Simulation summary

Crystal & Space group & Method & Calculated band gap [eV] & experiment \\
\hline
beta-gallium(II) telluride & - & r2SCAN+rVV10 & 0.50 & GaTe (P63/mmc): smallest direct gap = 1.45 eV (film, optical transmission) \\
rhombohedral Gd$_2$LaPt$_2$ & R$\bar{3}$ & DFT-r2SCAN & 0.00 & - \\
Mg2FeH5 & I4/mmm & an optimally tuned hybrid & 2.46 & - \\
triclinic I$_6$NbZr$_2$ & P$\bar{1}$ & r2SCAN+D4 & 0.19 & - \\
orthorhombic CaClFeO$_2$ & Cmcm & r2SCAN+U & 2.10 & - \\
tetragonal GeMgMn & P4/nmm & DFT-HSE06 & 0.00 & - \\
tetragonal F$_4$MgTl$_2$ & I4/mmm & DFT-PBE & 3.72 & - \\
orthorhombic SLAO (SrLaAlO$_4$) & Cmcm & DFT-HSE06 & 4.60 & - \\
Li2MnO2 & P-3m1 & DFT-HSE06 & 4.35 & - \\
tetragonal lutetium orthophosphate (LuPO$_4$) & P4/nbm & DFT-r2SCAN & 5.05 & LuPO4 (I41/amd): band gap = 8.27 eV (approximate) \\
KLaTeS & R-3m & DFT-HSE06 & 1.92 & - \\
double perovskite F$_6$K$_2$LiSc & - & DFT-HSE06 & 9.48 & - \\
monoclinic BrIrSe & P2$_1$/m & DFT-HSE06 & 1.81 & - \\
rhombohedral AsB$_2$NaO$_6$ & R$\bar{3}$ & DFT-r2SCAN & 4.61 & - \\
rhombohedral B$_6$Ba$_2$MgO$_{12}$ & R$\bar{3}$ & evGW0 & 8.91 & optical gap = 6.97 eV (single crystal, UV transmission cut-off) \\
rhombohedral Fe$_3$O$_6$V & R32 & r2SCAN+U & 1.22 & - \\
trigonal AlBaGeH & P3m1 & DFT-HSE06 & 1.23 & - \\
tetragonal BaNa$_2$S$_4$Sn & I$\bar{4}$2m & DFT-HSE06 & 3.65 & BaNa2S4Sn (I-42d): band gap = 3.27 eV (powder) \\
triclinic Hf$_3$O$_{12}$Sc$_4$ & P$\bar{1}$ & DFT-PBE & 4.20 & - \\
tetragonal K$_2$Po$_4$TaTl & I$\bar{4}$2m & DFT-HSE06 & 1.65 & - \\
orthorhombic F$_7$MgRh & Imma & DFT-HSE06 & 2.29 & - \\
RbAuI2Br & C2/m & r2SCAN+rVV10 & 0.43 & - \\
SrMnP2 & Amm2 & DFT-r2SCAN & 0.17 & - \\
tetragonal Co$_8$Ge & I4/mmm & DFT-r2SCAN & 0.00 & - \\
tetragonal C$_4$MgSr & P4$_2$/nnm & DFT-HSE06 & 4.40 & - \\
cubic iridium triarsenide (IrAs$_3$) & Im$\bar{3}$ & DFT-HSE06 & 0.76 & - \\
orthorhombic AuKS$_2$Zn & Cmme & DFT-HSE06 & 2.37 & - \\
NiCo(CN2)2 & P-6m2 & r2SCAN+rVV10 & 0.84 & - \\
cubic Pb$_2$Te$_3$Tl$_2$ & I2$_1$3 & DFT-HSE06 & 1.06 & - \\
PbHg3Te4 & I-42m & DFT-HSE06 & 0.85 & - \\
hexagonal Be$_3$Pt$_2$Sc & P6/mmm & DFT-r2SCAN & 0.00 & - \\
tetragonal CdKP & P4/nmm & HSEsol & 1.24 & - \\